First-principles data

r2SCAN predicts that Ca2PdSi in P21/m has a volume of 25 Å³/atom. r2SCAN gives YPt2In in P63/mmc a volume of 20 Å³/atom. r2SCAN gives skutterudite RhAs3 a volume of 19 Å³/atom. Experimentally, RhAs3 (Im-3) has a volume of 18.86 Å³/atom (diffraction). r2SCAN+rVV10 gives Ag6CdCl8 in Fm-3m a shear modulus of 10 GPa and a Young's modulus of 28 GPa. r2SCAN predicts that interstitial Fe in Ru2Si3 in Pbcn has a binding energy of one added Fe atom of -1.73 eV, a volume that one added Fe atom takes up of 9.2 Å³ and a change of the cell's net moment with one Fe atom added of 2 μB. r2SCAN gives the (100) surface of Ti6Mn5Al in Immm a surface energy of 1.8 J/m2. HSE06 gives AgHg2GaSe4 in I-42m a calculated least direct gap of 0.60 eV. revTPSS predicts that MoZn7 in Fm-3m has a net moment of 0.0 μB/atom. r2SCAN gives NiRhP6 in C2/m a shear modulus of 90 GPa and a Young's modulus of 222 GPa. r2SCAN predicts that FeRh5Al4 in P4/mmm has a density of 8.51 g/cm³, an energy above competing phases of 10 meV/atom, a cohesive energy of 5.61 eV/atom and a states at Fermi level of 0.27 per eV per atom. r2SCAN gives LiBa4Sb3O12 in Im-3m a density of 6.61 g/cm³, an energy above competing phases of -41 meV/atom and a cohesive energy of 4.95 eV/atom. HSE06 gives BaMgO2 in P3121 a calculated band gap of 4.7 eV.